Crystal & Symmetry & System & experimental value & Method & Remark & Result \\
\hline
CoHgC4N4Se3S & P1 & - & - & PBEsol+SOC & - & maximum spin magnetic moment on a single atom 2.419 μ_B; largest orbital moment magnitude on any atom 0.145 μ_B \\
wolframite-type nickel(II) molybdate & P2/c, No. 13 & -3% isotropic strain within the (001) plane & unstrained NiMoO4 (C2/m): ordered moment 1.45 μB (for Ni, 1.5 K, neutron powder diffraction) & HSE06 & not the ground state & maximum spin magnetic moment on a single atom 1.726 μ_B; E$_{strain}$ 17.65 meV atom⁻¹; ⟨σ$_{∥}$⟩ (tension positive) -9.269 GPa \\
Gd3RbNa2S6 & C2/m & - & - & B3PW91 & - & maximum spin magnetic moment on a single atom 6.851 μ_B \\
cubic manganese hexafluorozirconate & Fm$\bar{3}$m, No. 225 & +0.5% isotropic strain within the (001) plane & - & r2SCAN+rVV10 & - & maximum spin magnetic moment on a single atom 4.430 μ_B; E$_{strain}$ 0.541 meV atom⁻¹; ⟨σ$_{∥}$⟩ (tension positive) 0.981 GPa \\
CrSe$_{2}$ (chromium diselenide) & R$\bar{3}$m, No. 166 & - & - & HISS & - & maximum spin magnetic moment on a single atom 3.109 μ_B \\
SrVF$_{6}$ & R$\bar{3}$m, No. 166 & +1% isotropic strain within the (11$\bar{2}$0) plane & - & revTPSS & - & maximum spin magnetic moment on a single atom 0.921 μ_B \\
Cu2Ge3O8 & C2/m & - & - & PBEsol+U & not the ground state & maximum spin magnetic moment on a single atom 0.687 μ_B \\
Ni$_{2}$Ge$_{3}$O$_{8}$ & C2/m, No. 12 & - & - & revPBE0 & - & maximum spin magnetic moment on a single atom 1.750 μ_B \\